Computed values

Rb4RhO5 (space group I4)
functional: DFT-r2SCAN
remark: the magnetic order is undecided
maximum local magnetic moment: 1.11 μ_B
volume magnetization μ_0M: 0.00 T
energy gain of the FM state over the most stable alternative spin configuration: 0.0 meV per magnetic atom

LiMnGe₂O₆ (space group Pmna, No. 53)
functional: r2SCAN+U+rVV10
maximum local magnetic moment: 3.28 μ_B
volume magnetization μ_0M: 0.00 T
energy gain of the FM state over the most stable alternative spin configuration: -1.6 meV per magnetic atom

Fe2Cr3O8 (space group C2/m)
functional: r2SCAN+U
maximum local magnetic moment: 3.72 μ_B
volume magnetization μ_0M: 0.16 T
energy gain of the FM state over the most stable alternative spin configuration: -99 meV per magnetic atom

Na5Co3O8 (space group C2/m)
functional: DFT-r2SCAN
remark: the magnetic order is undecided
maximum local magnetic moment: 0.70 μ_B
volume magnetization μ_0M: 0.15 T
absolute spin polarisation at the Fermi level: 100 %
energy gain of the FM state over the most stable alternative spin configuration: 0.0 meV per magnetic atom

ThCr2Si2-type KNi₂Se₂
functional: DFT-r2SCAN
maximum local magnetic moment: 0.96 μ_B
volume magnetization μ_0M: 0.27 T
absolute spin polarisation at the Fermi level: 32 %
energy gain of the FM state over the most stable alternative spin configuration: 6 meV per magnetic atom

Ba₃Sb (space group I4/mmm, No. 139)
functional: DFT-r2SCAN
maximum local magnetic moment: 0.07 μ_B
volume magnetization μ_0M: 0.02 T
absolute spin polarisation at the Fermi level: 18 %
energy gain of the FM state over the most stable alternative spin configuration: 24 meV per magnetic atom

cubic barium uranate(IV)
functional: DFT-r2SCAN
maximum local magnetic moment: 1.62 μ_B
volume magnetization μ_0M: 0.26 T
energy gain of the FM state over the most stable alternative spin configuration: 7 meV per magnetic atom

EuAgBi (space group Pnma, No. 62)
functional: DFT-r2SCAN
maximum local magnetic moment: 6.92 μ_B
volume magnetization μ_0M: 0.97 T
absolute spin polarisation at the Fermi level: 97 %
energy gain of the FM state over the most stable alternative spin configuration: 8 meV per magnetic atom

MnCo4Al (space group Cmmm)
functional: DFT-r2SCAN
maximum local magnetic moment: 3.34 μ_B
volume magnetization μ_0M: 1.69 T
absolute spin polarisation at the Fermi level: 29 %
energy gain of the FM state over the most stable alternative spin configuration: 140.5 meV per magnetic atom

ureyite (NaCrSi₂O₆)
functional: DFT-r2SCAN
maximum local magnetic moment: 2.40 μ_B
volume magnetization μ_0M: 0.33 T
energy gain of the FM state over the most stable alternative spin configuration: 1 meV per magnetic atom
measured: ordered moment = 2.3 μB (for Cr)

Rb₂AgFeBr₆ (space group I4/m, No. 87)
functional: r2SCAN+rVV10
maximum local magnetic moment: 3.87 μ_B
volume magnetization μ_0M: 0.00 T
energy gain of the FM state over the most stable alternative spin configuration: -71 meV per magnetic atom

FeS₂O₆F₂ (space group P1̄, No. 2)
functional: r2SCAN+U
maximum local magnetic moment: 3.51 μ_B
volume magnetization μ_0M: 0.30 T
energy gain of the FM state over the most stable alternative spin configuration: 0.0 meV per magnetic atom